Computed values

At the r²SCAN+rVV10 level, tetragonal Pb2ZrTiO6 (PZT 50/50) (space group P4mm, No. 99) shows an average volume per atom of 13.6 Å³ per atom.
According to r²SCAN, tetragonal lead tungstate has an average volume per atom of 15.1 Å³ per atom. As measured, PbWO4 (I41/a) has a volume of 14.81 Å³/atom (290 K, diffraction).
At the r²SCAN level, Ho3RhO6 (space group R-3) shows an average volume per atom of 13.4 Å³ per atom.
At the r²SCAN level, tetragonal Ag1 Rh1 Zr4 (space group P4/mmm, No. 123) shows an average volume per atom of 20.4 Å³ per atom.
At the r²SCAN+U level, monoclinic O32 Pb1 Sr3 V12 (space group C2/m, No. 12) shows an average volume per atom of 14.1 Å³ per atom.
At the r²SCAN+rVV10 level, orthorhombic Na1 O6 Sr1 Ta2 (space group Cmmm, No. 65) shows an average volume per atom of 12.5 Å³ per atom.
At the r²SCAN level, MoRh3 (space group Pm-3m) shows an average volume per atom of 14.0 Å³ per atom. In the lab, MoRh3 (P63/mmc) shows a volume of 14.02 Å³/atom (diffraction).
According to r²SCAN, Pt15CdSi24 (space group P3m1) has an average volume per atom of 16.2 Å³ per atom.